Computed values

Formula; Space group; Case; Method; Remark; Result; experimental value
CNH6F; R3m; -; r2SCAN; doubtful; harmonic mean of the directional hole effective masses 3.714 m0; -
CsCoS2; Immm; -2.25% biaxial strain in the (100) plane; r2SCAN; -; "maximum first-shell bond length around cobalt 2.219 angstrom; strain perpendicular to the (100) plane 1.142 %"; -
Zr4SnC2Sb; P-6m2; -; MS-B86bl; -; volume 18 A^3/atom; -
lithium hexafluorohafnate (Li2HfF6); P-31m; at 3 GPa; rev-vdW-DF2; -; volume 11 A^3/atom; Li2HfF6 (P-31m) at ambient pressure: volume = 11.06 Å³/atom (293 K, diffraction)
ordered Mg0.25Cd0.75S0.625Se0.375; P3m1; on the lattice of Mg2Zn6S5Se3; rMS-RPBEl; -; calculated band gap 1.5 eV; -
Al2SiSe; R-3m; -; HSE06; -; "density of states within about 0.2 eV of the Fermi energy 0.254 states/eV per atom; avg. Fermi velocity vF 10.35 10⁵ m/s; Hill shear modulus 36.87 GPa; Hill-averaged Young's modulus 96.54 GPa; elastic stiffness coefficient c11 123.6 GPa; elastic stiffness coefficient c12 70.44 GPa"; -
Ni4Sn3Sb; Cm; -; PBEsol; -; "a-axis length 7.835 angstrom; cell parameter along the b axis 10.03 angstrom; lattice constant c 3.930 angstrom; ρ 8.842 g/cm^3; average nearest-neighbour interatomic distance 2.540 angstrom; conventional-cell β 119.9 deg"; -
Lu3PtAu2; P4/mmm; -; WC; -; density of states within about 0.2 eV of the Fermi energy 0.540 states/eV per atom; -